Computed values

| Crystal | Space group | System | Theory | Remark | Result | measured |
|---|---|---|---|---|---|---|
| europium(II) hydride | Pnma, no. 62 | - | BEEF-vdW | doubtful: it includes the strain energy of another functional's geometry | formation energy -0.54 eV atom⁻¹ | - |
| Zr2Rh2Au | P4/mbm, no. 127 | (100) facet, 11.0 Å film | DFT-r2SCAN | doubtful: the cells may differ in a second way, such as a distortion that only some of them made, so their differences needn't come from the stated change | specific surface energy 1.86 J m-2 | - |
| CdHg3SeTe3 | R3m, no. 160 | selenium-site antimony, 1 in 4 | BEEF-vdW | doubtful: it includes the strain energy of another functional's geometry | substitutional energy 1.10 eV | - |
| Zr6MnIn2 | P-62m | - | DFT-PBEsol | - | mean atomic volume 20.7 A^3/atom | - |
| LaCuRhGe2 | I-4m2 | (100) surface, 8.4 Å film | DFT-PBEsol | - | E_vac − E_F 3.77 eV | - |
| lanthanum oxybromide | - | (101) slab, about 14 Å thick | DFT-HSE06 | - | EA 0.92 eV | - |
| MgV2O2F8 | C2/m | - | r²SCAN+D3(BJ) | - | computed electronic band gap 3.79 eV | - |
| MgSc2N | P63/mmc, no. 194 | (11-20) facet, 6.4 Å film | HSEsol | - | density of states N(E) averaged over approximately E_F ± 0.2 eV 0.732 states/eV per atom | - |
| Ta4Ga2C | - | (100) slab, about 7 Å thick (on the ordered crystal's own axes), with Ti for the outermost Ta | DFT-HSE06 | - | density of states N(E) averaged over approximately E_F ± 0.2 eV 0.455 states/eV per atom | - |
| UNi4In | F-43m | Pb substituting for In, 1 in 4 | LDA+SOC | - | density of states N(E) averaged over approximately E_F ± 0.4 eV 1.452 states/eV per atom; maximum local spin moment 0.078 μ_B; largest absolute orbital contribution to an atom's magnetic moment 0.147 μ_B | - |
| Zr6ZnBiSb | P-6 | - | rSCAN | - | computed electronic band gap 0.00 eV | - |
| TaVO5 | Pnma, no. 62 | vanadium-site lead, 1 in 4 | PBE0 | - | computed largest energy gap near the Fermi level 3.011 eV; computed energy of the lowest unoccupied state relative to the highest occupied state 3.011 eV; net spin magnetic moment per cell 1 μ_B; maximum local spin moment 0.794 μ_B | - |
| Sc2AsO | R-3m, no. 166 | - | vdW-DF-cx | - | density of states N(E) averaged over approximately E_F ± 0.4 eV 0.392 states/eV per atom | - |
| LiZnCl3 | - | neutral lithium-site vacancy in a sheet, 40-atom cell | DFT-HSE06 | - | computed largest energy gap near the Fermi level 5.823 eV; computed energy of the lowest unoccupied state relative to the highest occupied state 0.046 eV; net spin magnetic moment per cell 1 μ_B; maximum local spin moment 0.274 μ_B | - |
| CaAu10Ag2 | P-1, no. 2 | silver-site lithium, 1 in 4 | DFT-HSE06 | doubtful | density of states N(E) averaged over approximately E_F ± 0.4 eV 0.220 states/eV per atom | - |
| W2Mo | Cmmm, no. 65 | - | r²SCAN-L | - | density of states N(E) averaged over approximately E_F ± 0.4 eV 0.494 states/eV per atom | - |
| LiMgCl2Br | P21/m, no. 11 | (100) facet, 12.5 Å film | DFT-PBEsol | - | ionisation energy 7.29 eV | - |
| MgZr2Mo | P4/mmm | (110) surface, 9.6 Å film | DFT-HSE06 | - | computed electronic band gap 0.00 eV | - |
| KNaSn2Cl6 | R3, no. 146 | neutral tin interstitial, 30-atom cell, from the pure elements | DFT-PBEsol | - | defect formation enthalpy ΔH_f 1.42 eV | - |
| CaV2O6 | C2/m | - | MGGAC | - | computed largest energy gap near the Fermi level 3.395 eV; computed energy of the lowest unoccupied state relative to the highest occupied state 3.395 eV | - |
| Sn6Se5 | C2/m, no. 12 | - | PET-OMAD-S (machine-learned potential) | - | shear modulus (VRH average) 12.70 GPa; Young's modulus (Voigt–Reuss–Hill average) 34.08 GPa; largest normal-mode wavenumber at the simulation cell's Brillouin-zone center 143.4 1/cm; ν_H 0.342; polycrystalline P-wave velocity 2.874 km/s; polycrystalline transverse sound velocity 1.409 km/s | - |
| ZrHfS3Te | Cm | - | rev-vdW-DF2 | - | density of states N(E) averaged over approximately E_F ± 0.4 eV 0.204 states/eV per atom | - |
| Y4SnBi2 | I-42d, no. 122 | tin-site indium, 1 in 4 | DFT-HSE06 | - | density of states N(E) averaged over approximately E_F ± 0.4 eV 0.779 states/eV per atom | - |
| SnSi4C | Imm2, no. 44 | - | DFT-PBEsol | - | density of states N(E) averaged over approximately E_F ± 0.2 eV 0.243 states/eV per atom | - |
| La5Cu4Zn | P4/mmm | (101) surface, 10.6 Å film | DFT-r2SCAN | - | density of states N(E) averaged over approximately E_F ± 0.2 eV 0.872 states/eV per atom | - |
| Mg9Zr3Zn2Cu22 | P31m, no. 157 | far pair | vdW-DF-cx | - | density of states N(E) averaged over approximately E_F ± 0.4 eV 0.406 states/eV per atom | - |
| β-RhBi2 | - | - | PET-OMat-S (machine-learned potential) | - | mean atomic volume 27.0 A^3/atom | RhBi2 (P21/c): volume 24.14 Å³/atom (diffraction) |
| BaBi2O6 | P-31m | (11-20) surface, 5.6 Å film | MACE-MPA-0 (machine-learned potential) | - | specific surface energy 0.70 J m-2 | - |
| strontium telluride | P63/mmc, no. 194 | (10-10) facet, 4.0 Å film | PBEsol+D3(BJ) | - | computed minimum direct band gap 1.896 eV | bulk SrTe (Fm-3m): smallest direct gap 3.6 eV (optical spectroscopy) |
| MnCoNi2 | P4/mmm, no. 123 | manganese-site vanadium, 1 in 8 | DFT-r2SCAN | doubtful | substitutional energy 0.22 eV | - |
| HfFeNiSi2 | I-4m2, no. 119 | (100) facet, 5.5 Å film | DFT-r2SCAN | doubtful | specific surface energy 2.36 J m-2 | - |
| Ge5Si2C | Cm, no. 8 | - | HSEsol | - | density of states N(E) averaged over approximately E_F ± 0.4 eV 0.029 states/eV per atom | - |